Compound, Symmetry, System, Functional, Remark, Result, measured
AuPd2Sn, No. 187, -, PBEsol, doubtful: it relaxed to a cell whose proportions differ from the given one's by over 8%, mean ρ0 × λ over crystal directions 13.38 10⁻¹⁶ Ω m²; product of resistivity and electron mean free path in the ab plane 13.00 10⁻¹⁶ Ω m²; c-axis resistivity–mean free path product 14.24 10⁻¹⁶ Ω m²; isotropic Poisson ratio (VRH) 0.407, -
WSi3C4, P3m1, -, PBEsol, without LO-TO splitting, highest Γ-point phonon frequency 831 cm-1, -
Li2AgIn, No. 216, -, PBEsol, -, B0 51 GPa, -
delafossite CuGaO2, -, at 5 GPa, vdW-DF-cx, -, theoretical direct band gap 1.677 eV, "CuGaO2 (Pna21) at ambient pressure: band gap = 1.47 eV (powder, diffuse reflectance absorption edge)"
Ti2CuAl, No. 139, -, optB88-vdW, -, density of states within about 0.2 eV of the Fermi energy 1.177 states/eV per atom; Fermi velocity averaged over the Fermi surface 3.115 10⁵ m/s, -
CdPd, P-6m2, -, PBE, without LO-TO splitting, highest Γ-point phonon frequency 188 cm-1, -
ordered CdS0.5Se0.5, No. 115, -1.6% isotropic strain within the (001) plane, PBEsol on HSE06 bands with spin–orbit coupling, -, "isotropic average of the electron mobility at room temperature 546.7 cm²/(V s); μn (∥ strain plane, avg., 300 K) 550.5 cm²/(V s); electron mobility perpendicular to the strained plane at room temperature 539.1 cm²/(V s); directionally averaged hole mobility at room temperature 54.08 cm²/(V s); μp (∥ strained plane, avg., 300 K) 61.29 cm²/(V s); hole drift mobility perpendicular to the plane of strain (T = 300 K) 39.66 cm²/(V s)", -
Li2Zn2AsP, P-4m2, 1 + 1 superlattice, PBEsol, -, volume 16.1 Å³/atom, -